According to r²SCAN+rVV10, the (101) surface of AgCuIn2Se4 (I-4) has a γ_surf of 0.5 J/m^2. According to r2SCAN, LaAgPb (P63mc) has a modulus of elasticity in shear of 35 GPa and a Young's modulus E of 88 GPa. At the r2SCAN level, hexagonal Li2O2 shows an atomic volume of 8 Å3/atom. Experiment gives Li2O2 (P63/mmc) a volume of 8.47 Å³/atom (diffraction). At the r2SCAN level, Cu2GaSe2S (Cc) shows a ρ of 5.30 g/cm3, an energy above the lowest-energy combination of other phases of 0 meV/atom, a cohesion energy of 3.61 eV/atom and an electronic density of states at the Fermi level N(E_F) of 0.50 per eV per atom. At the r²SCAN+rVV10 level, CsTe4Se2 (P1) shows a magnetic moment per atom of 0.0 μB/atom. According to r²SCAN0, Ca16RuSi7O32 (Cm) has a ρ of 3.14 g/cm3 and an energy above the lowest-energy combination of other phases of 30 meV/atom. At the PBEsol level, a (103)-oriented TlCu4Se3 surface (P4/mmm) shows a vacuum work function of 4.6 eV. At the r2SCAN level, a (112)-oriented PrPd2Cu3 surface (Imm2) shows a γ_surf of 1.4 J/m^2. At the r²SCAN+U, scaled to measurement level, Na6MgZr3Si2O8(PO4)4 (P1) shows a r²SCAN+U emission energy E_em of Mn²⁺ of 2.00 eV. At the r²SCAN+rVV10 level, BaPd2Cd3 (P6/mmm) shows a magnetic moment per atom of 0.0 μB/atom. According to r2SCAN, V5Ga2C3 (R-3m) has an atomic volume of 11 Å3/atom. At the r2SCAN level, the magnesium interstitial (Mg_i) in MnCuAs (Pnma) (remark: may include the filling of a band, with the framework broken) shows a binding energy of an extra magnesium atom to the host lattice of -1.85 eV. At the r2SCAN level, ScReAl (Cmcm) shows a modulus of elasticity in shear of 71 GPa and a Young's modulus E of 185 GPa. At the r2SCAN level, a (010)-oriented TaWB surface (Cm) (remark: on (010), O nearest to Ta, H to W) shows a r2SCAN activation energy for dissociation of adsorbed H2O of 0.04 eV and an E_TS for H2O dissociation in r2SCAN of -0.806 eV. At the r2SCAN level, Zr2NiAl3 (R-3m) shows a Fermi velocity (RMS average) of 3.21 10⁵ m/s, a ħω_p,a of 2.10 eV, an ω_p,b of 2.10 eV and a plasma energy along the c direction of 1.71 eV. At the r²SCAN+rVV10 level, LaZnGa (P63/mmc) shows a magnetic moment per atom of 0.0 μB/atom. At the r2SCAN level, ZrTi2Te (I-4) shows a modulus of elasticity in shear of 47 GPa and a Young's modulus E of 124 GPa. According to LDA, TiTaSb (I4/mmm) has a bulk modulus B of 147 GPa. According to r²SCAN+rVV10, KCo2In9 (P6/mmm) has a ρ of 7.17 g/cm3, an energy above the lowest-energy combination of other phases of -3 meV/atom, a cohesion energy of 3.01 eV/atom and an electronic density of states at the Fermi level N(E_F) of 0.21 per eV per atom. According to r²SCAN+rVV10, SrLaO (C2/m) has a degree of elongation of the equilibrium particle shape of 1.06, a flatness of the crystal's equilibrium form of 1.35, a Wulff area fraction of the main facet family of 23 %, a weighted surface energy of the Wulff shape of 0.535 J/m^2, a formation energy of a 5-nanometer particle of -1.868 eV/atom and an ECS sphericity of 0.91. At the r2SCAN level, Cu2CdSnSeS3 (Cm) shows an atomic volume of 22 Å3/atom. At the HSE06 level, CsTe2O6 (R-3m) shows a calculated band gap of 1.8 eV. When it is measured, the band gap is 1.36 eV (powder, diffuse reflectance). At the r2SCAN level, NdLu2Ni9 (R-3m) (remark: 4f moments left out) shows a magnetic moment per atom of 0.2 μB/atom. According to r2SCAN, CoTaTe3 (P21/m) has an enthalpy of formation of -0.3 eV/atom.